First-principles data

With r2SCAN meta-GGA, we obtain for a neutral Si vacancy (site 3 of 4) in Sn2Si4C3Ge3 in Pm (24-atom cell) a density of states within about 0.4 eV of the Fermi level of 0.228 states/eV per atom.

Calculations on selenium on the tellurium site (SeTe) (12-fold site) in keithconnite (Pd20Te7) (substituted fraction x = 1/14) with HSE06 hybrid DFT yield a density of states within about 0.4 eV of the Fermi level of 0.333 states/eV per atom.

With rev-vdW-DF2, we obtain for iridium on the indium site (IrIn) (6-fold site) in In3Se4 in R-3m (substituted fraction x = 1/12) a density of states within about 0.4 eV of the Fermi level of 0.228 states/eV per atom.

Calculations on a neutral interstitial carbon atom (C_i) in SrRh6Ge3Si in P-6m2 (33-atom supercell) with DFT (PBEsol) yield a density of states within about 0.4 eV of the Fermi level of 0.384 states/eV per atom.

Calculations on antimony on the silicon site (SbSi) (site 3 of 3) in Nb2Si3C5 in P3m1 (x_Sb = 16.7%) with v2-sregTM yield a density of states within about 0.4 eV of the Fermi level of 0.279 states/eV per atom.

With SG4, we obtain for ZrNi2Si2 in I4/mmm a density of states within about 0.4 eV of the Fermi level of 0.608 states/eV per atom.

With AM05, we obtain for niobium on the scandium site (NbSc) in Heusler ScNi2In (x_Nb = 12.5%) a density of states within about 0.4 eV of the Fermi level of 0.695 states/eV per atom.

Calculations on ScZr5Rh6 in Cmmm with HSE06 hybrid DFT yield a density of states within about 0.4 eV of the Fermi level of 0.731 states/eV per atom.

With r²SCAN+rVV10, we obtain for platinum on the copper site (PtCu) in TiWNiCu in P4mm (substituted fraction x = 1/8) a density of states within about 0.4 eV of the Fermi level of 0.739 states/eV per atom, a spin polarisation near the Fermi level of 10.94 % and a largest spin moment on one atom of 0.671 μB.

With optB88-vdW, we obtain for Sc4Pd2CuGa in R-3m a density of states within about 0.4 eV of the Fermi level of 0.732 states/eV per atom.

With r2SCAN meta-GGA, we obtain for Ca2InGaP2 in P4mm a density of states within about 0.4 eV of the Fermi level of 0.254 states/eV per atom.

Calculations on a neutral As vacancy in In4NPAs2 in P-42m (32-atom cell) with HSE06 hybrid DFT yield a density of states within about 0.4 eV of the Fermi level of 0.142 states/eV per atom.

With r²SCAN+SOC, we obtain for a neutral Ga interstitial in YRh2GaSi in P4/nmm (30-atom cell) a density of states within about 0.4 eV of the Fermi level of 0.380 states/eV per atom.

Calculations on MgNi4Zn in F-43m with SG4 yield a density of states within about 0.4 eV of the Fermi level of 0.948 states/eV per atom.

Calculations on WC-type NbN in P-6m2 with r2SCAN meta-GGA yield a density of states within about 0.4 eV of the Fermi level of 0.125 states/eV per atom, a shear modulus (Hill average) of 226.9 GPa, a Young's modulus (Hill average) of 554.6 GPa, an elastic constant C11 of 601.5 GPa, an elastic constant C12 of 216.3 GPa and an elastic constant C13 of 138.6 GPa. In the lab, NbN (hexagonal epsilon, P63/mmc) shows a shear modulus of 201 GPa (ceramic, 300 K, ultrasonic measurements). In the lab, NbN (ε, hexagonal, P63/mmc) shows a Young's modulus of 480 GPa.

With DFT (PBEsol), we obtain for Li2PdSb in F-43m a density of states within about 0.4 eV of the Fermi level of 0.305 states/eV per atom.